## ZnV2O6 (C2), +5.4% shear strain between [010] and [001]
GGA-PBEsol results
total (electronic + ionic) dielectric constant: 12.5
measured: unstrained ZnV2O6 (C2/m): static permittivity 14.6 (polycrystal, microwave dielectric measurement)

## gallium aluminum nitride Ga$_2$Al$_3$N$_5$ (#160)
GGA-PBEsol results
total (electronic + ionic) dielectric constant: 9.2

## Ga$_2$Al$_2$PAs$_3$ (#42), biaxially strained by +0.75% in the (001) plane
r²SCAN results
total (electronic + ionic) dielectric constant: 11.5

## Fr$_2$Na$_3$Br$_2$Cl$_3$ (#8)
GGA-PBEsol results
total (electronic + ionic) dielectric constant: 6.7

## Fr2CsK3Cl6 (C2/m), on the lattice of Fr2CsK3Br6
r²SCAN results
total (electronic + ionic) dielectric constant: 8.2

## Na$_2$H$_2$ClF$_3$ (#6)
r²SCAN results
total (electronic + ionic) dielectric constant: 4.9

## radium lutetium bismuth oxide Ra$_2$LuBiO$_6$ (#225)
r²SCAN results
total (electronic + ionic) dielectric constant: 22.7

## thallium thorium tin sulfide Tl$_2$ThSnS$_4$ (#10)
GGA-PBEsol results
remark: doubtful
total (electronic + ionic) dielectric constant: 41.8

## lithium titanium nitride Li$_2$TiN$_2$ (#164), -1.2% [1-100] uniaxial strain
LDA+U results
total (electronic + ionic) dielectric constant: 43.4

## rubidium thallium tin chloride RbTlSn$_2$Cl$_6$ (#146)
r²SCAN results
remark: doubtful: it relaxed to a cell whose proportions differ from the given one's by over 8%
total (electronic + ionic) dielectric constant: 10.5

## Ir$_2$SbAsSe$_2$ (#4)
r²SCAN results
total (electronic + ionic) dielectric constant: 19.9

## cesium lithium zinc selenide CsLiZnSe$_2$ (#119), at the lattice parameters of CsLiZnS$_2$
GGA-PBEsol results
total (electronic + ionic) dielectric constant: 8.8

## scheelite ScVO$_4$, +2% (110) biaxial strain, out-of-plane dimension fixed
r²SCAN results
total (electronic + ionic) dielectric constant: 25.4

## Cs$_3$RbN$_6$Cl$_2$ (#75)
r²SCAN results
total (electronic + ionic) dielectric constant: 6.9

## Cd$_2$Zn$_2$S$_3$Se (#6)
GGA-PBEsol results
remark: doubtful
total (electronic + ionic) dielectric constant: 9.7

## KCuAgBiCl6 (R3)
r²SCAN results
total (electronic + ionic) dielectric constant: 7.9